How well do first-principles methods describe Cu2Ge(PO4)2(OH)2·4H2O (P21/c)?

Volume: expt.: 9.24 Å³/atom (291 K, diffraction) | calculated: r²SCAN 9.2 Å³/atom; r²SCAN+U 9.18 Å³/atom